DFT results

MoW<sub>2</sub>Ta(010) in No. 35, 9.0 Å slab
functional: r²SCAN
remark: doubtful: it includes the strain energy of another functional's geometry
surface formation energy: 3.11 J m-2

PtCoO2 in R-3m, (11-20) surface, 5.6 Å film
functional: PBEsol
work function φ: 4.90 eV

Al<sub>5</sub>BP<sub>6</sub> in No. 8, neutral native aluminum interstitial, supercell of 36 atoms
functional: SCAN
cell spin magnetic moment: 1 μ_B
maximum local spin moment: 0.069 μ_B

TaRuBa<sub>2</sub>O<sub>6</sub> in No. 225, molybdenum replacing tantalum, site fraction 1/4
functional: LDA
density of electronic states g(E) within roughly 0.4 eV on either side of the Fermi level: 0.315 states/eV per atom
cell spin magnetic moment: 0.002 μ_B
maximum local spin moment: 0.003 μ_B

Sc6CdIn in P-6m2, W substituting for Sc (site 2 of 2), 1 in 18
functional: optB88-vdW
remark: doubtful: it includes the strain energy of another functional's geometry
energy of substitution: 0.93 eV

Ca<sub>4</sub>AsSbO in No. 107
functional: SevenNet-0+D3(BJ) (machine-learned potential)
E<sub>form</sub>: -1.77 eV/atom

AlCuNi(110) in No. 216, 3.9 Å slab
functional: PBE
average nearest-neighbor distance ⟨d<sub>NN</sub>⟩: 2.381 Å
slab thickness between the outermost nuclei: 2.248 Å
shortest nearest-neighbor distance: 2.351 Å

Cs<sub>2</sub>TeBr<sub>5</sub>Cl in No. 107
functional: PBEsol
B<sub>0</sub>: 11 GPa

SnGeSTe in R3m, (11-20) surface, 6.2 Å film
functional: PBEsol
EA: 4.17 eV

bcc elemental tantalum(111), 7.6 Å slab
functional: PBEsol
surface formation energy: 3.02 J m-2
measured: Ta (Im-3m): mean surface energy 2.5 J/m² (at the melting point)

GaIn<sub>2</sub>P<sub>3</sub>(11-20) in No. 156, 10.1 Å slab
functional: r²SCAN
surface formation energy: 0.71 J m-2

iron monoboride, slab model of the (001) surface, thickness of about 8 Å, with substitution of the outermost Fe by Mn
functional: PBE
net spin moment: 0.98 Bohr magnetons per atom

tungsten hemiboride in No. 140
functional: TPSS
density of electronic states g(E) within roughly 0.4 eV on either side of the Fermi level: 0.545 states/eV per atom

HgCd<sub>3</sub>STe<sub>3</sub> in No. 160
functional: PET-OMat-S+D3(BJ) (machine-learned potential)
E<sub>form</sub>: -0.33 eV/atom

wurtzite cadmium(II) telluride(10-10) in No. 186, 16.2 Å slab
functional: r²SCAN
calculated bandgap: 1.48 eV
measured: CdTe (P63mc): band gap 1.47 eV (film, UV-Vis absorption)

ordered CdSe<sub>0.5</sub>Te<sub>0.5</sub> in No. 31
functional: PBE0@PBE
calculated minimum vertical band gap: 1.746 eV

MoSSe in No. 164, two-dimensional (2D) nanosheet, thickness of 2 layers
functional: PBE+D3(BJ)
EA: 4.56 eV

w-aluminium nitride(10-10), 8.1 Å slab
functional: PBEsol
calculated bandgap: 2.47 eV
measured: bulk AlN (P63mc): band gap 6.28 eV

quartz (silicon(IV) oxide) in No. 154
functional: r²SCAN
a: 4.921 Å
cell parameter along the c axis: 5.416 Å
measured: a = 4.91, c = 5.394 Å (quartz)

SnTiS<sub>2</sub>Te<sub>2</sub> in No. 156, arsenic replacing sulfur (next to 3 Sn), site fraction 1/8
functional: r²SCAN+D3(BJ)
energy of substitution: 0.99 eV

CdPd<sub>2</sub>La<sub>2</sub> in No. 127, neutral native palladium interstitial, supercell of 30 atoms
functional: optB86b-vdW
density of electronic states g(E) within roughly 0.4 eV on either side of the Fermi level: 0.603 states/eV per atom

InAlSc<sub>2</sub>N<sub>4</sub> in No. 25
functional: PBEsol
average electronic part of the relative permittivity: 8.540
n<sub>avg</sub> (long-wavelength limit, mean over directions): 2.922

Mg2CdZnO4 in Cm, (010) surface, 5.1 Å film
functional: WC
remark: doubtful: it includes the strain energy of another functional's geometry
surface formation energy: 1.27 J m-2

AlIn<sub>2</sub>N<sub>3</sub> in No. 156, germanium replacing nitrogen (next to 4 In), x_Ge = 16.7%
functional: r²SCAN
a: 3.340 Å
cell parameter along the c axis: 9.468 Å
average bond length at the dopant site (4 nearest neighbors): 2.890 Å
change in cell volume per atom: 10.15 %

Sn<sub>2</sub>MgGeO<sub>4</sub> in No. 6
functional: rVV10
effective mass of electrons: 0.41 m_e

Mg<sub>3</sub>SSe<sub>2</sub>(11-20) in No. 156, 6.2 Å slab
functional: rSCAN
EA: 3.01 eV

In2S3 in R-3m, sheet, 1 layer
functional: r²SCAN+D4
calculated bandgap: 1.46 eV
measured: bulk In2S3 (beta, tetragonal, I41/amd): band gap 2.0 eV (single crystal, optical absorption)

TaMoS2Se2 in P-6m2, neutral S-on-Se antisite, 24-atom cell, from the pure elements
functional: PBE+D3(BJ)
defect formation energy: -0.46 eV

GeSi2N4 in Pm
functional: PBE
avg. distance from Ge to its 4 NNs: 1.837 Å

TiSiN<sub>2</sub>O in No. 9
functional: PBEsol
B<sub>0</sub>: 108 GPa

Hf2Ti2VN5 in Imm2
functional: SevenNet-l3i5 (machine-learned potential)
E<sub>form</sub>: -1.61 eV/atom

Al<sub>2</sub>InScO<sub>6</sub> in No. 146, tin replacing aluminum (site 1 of 2), site fraction 1/8
functional: r²SCAN
remark: doubtful
cell spin magnetic moment: 0.407 μ_B
maximum local spin moment: 0.031 μ_B